Calculated properties

Crystal; Symmetry; System; Theory; Remark; Result; expt.
NaBr; P42/mnm; -; HSE06; -; volume 37.2 Å^3/atom; NaBr (Fm-3m): volume 26.65 Å³/atom (305 K, diffraction)
Au2InZn3; #115; -; optB88-vdW; -; formation energy per atom -0.16 eV atom⁻¹; -
MgZnO2; #156; -1% biaxial strain in the (0001) plane; r2SCAN; -; "lattice constant a 3.227 Å; lattice parameter c 10.39 Å; calculated density 4.313 g/cm3; mean nearest-neighbour distance 1.964 Å; min. O–1NN distance 1.951 Å; longest O bond length in the first coordination shell 1.986 Å"; -
Hf3ZrB4; Cm; -; optB86b-vdW; doubtful: it includes the strain energy of another functional's geometry; excess enthalpy over a mechanical mixture of Cmcm HfB and Cmcm ZrB 2.475 meV atom⁻¹; -
La2Ni4ZnGe3; #115; -; optB88-vdW; doubtful: it includes the strain energy of another functional's geometry; formation energy per atom -0.65 eV atom⁻¹; -
Cd2SnGeP4; #82; -; mBEEF; -; calculated minimum direct band gap 1.098 eV; -
Sc4PdNi2Cu; #166; -; MACE-MPA-0 (machine-learned potential); -; minimum optical phonon frequency ω_min at the Γ point (imaginary modes negative) 73.00 cm⁻¹; -
H2As2ZrO6; #147; -; SevenNet-0+D3(BJ) (machine-learned potential); -; volume 13.5 Å^3/atom; -
BaCaTi2O6; #146; -; r2SCAN; -; volume 13.1 Å^3/atom; -
Ti3C2N; P-3m1; on the lattice of Zr3C2N; HSE12s; -; calculated band-gap energy 0.00 eV; -
CoPdZn2N; #123; -; HSE06; -; calculated band-gap energy 0.00 eV; -
GePb2C2Sn; P3m1; -; PBEsol; -; bulk modulus B0 65 GPa; -
Fe2Ni2Ga; #166; -; r2SCAN; -; magnetization M 1.33 μB/atom; -
Sc2InAlN4; #10; +2.4% uniaxial strain along [100]; r2SCAN; -; calculated band-gap energy 1.75 eV; -
KBaAgVSe4; #82; -; PBEsol; -; magnetization M 0.12 μB/atom; -
Zr2PdNi3Al2; P3m1; -; PBEsol; -; bulk modulus B0 162 GPa; -
germanium(IV) selenide; #122; -; PBEsol; -; total (electronic + ionic) dielectric constant 11.9; -
MgIn2S4; P-42m; -; PBEsol+D3(BJ); -; formation energy per atom -0.93 eV atom⁻¹; -
Mg5S4Te; #119; -1% biaxial strain in the (001) plane; PBEsol; without LO-TO splitting; highest optical phonon frequency at Γ 387 cm⁻¹; -
BaZn3O4; #65; -; r2SCAN; -; minimum optical phonon frequency ω_min at the Γ point (imaginary modes negative) -52.02 cm⁻¹; -
Zr2Co2FeNi; #12; on the lattice of Zr2Co2NiPd; PBEsol+DMFT; -; "largest persistent d-electron local moment in the paramagnet 1.067 Bohr magnetons; maximum short-time (τ = 0) d-shell moment 2.068 Bohr magnetons; ratio of the quasiparticle effective mass to the band mass 1.760"; -
Ga7P4As3; #160; -; LDA; doubtful: it includes the strain energy of another functional's geometry; formation energy per atom -0.36 eV atom⁻¹; -
Na4CsI5; Immm; -; r2SCAN; -; calculated minimum direct band gap 4.080 eV; -
NbRuIrCo; #47; -1.6% biaxial strain in the (001) plane; PBEsol; without LO-TO splitting; highest optical phonon frequency at Γ 225 cm⁻¹; -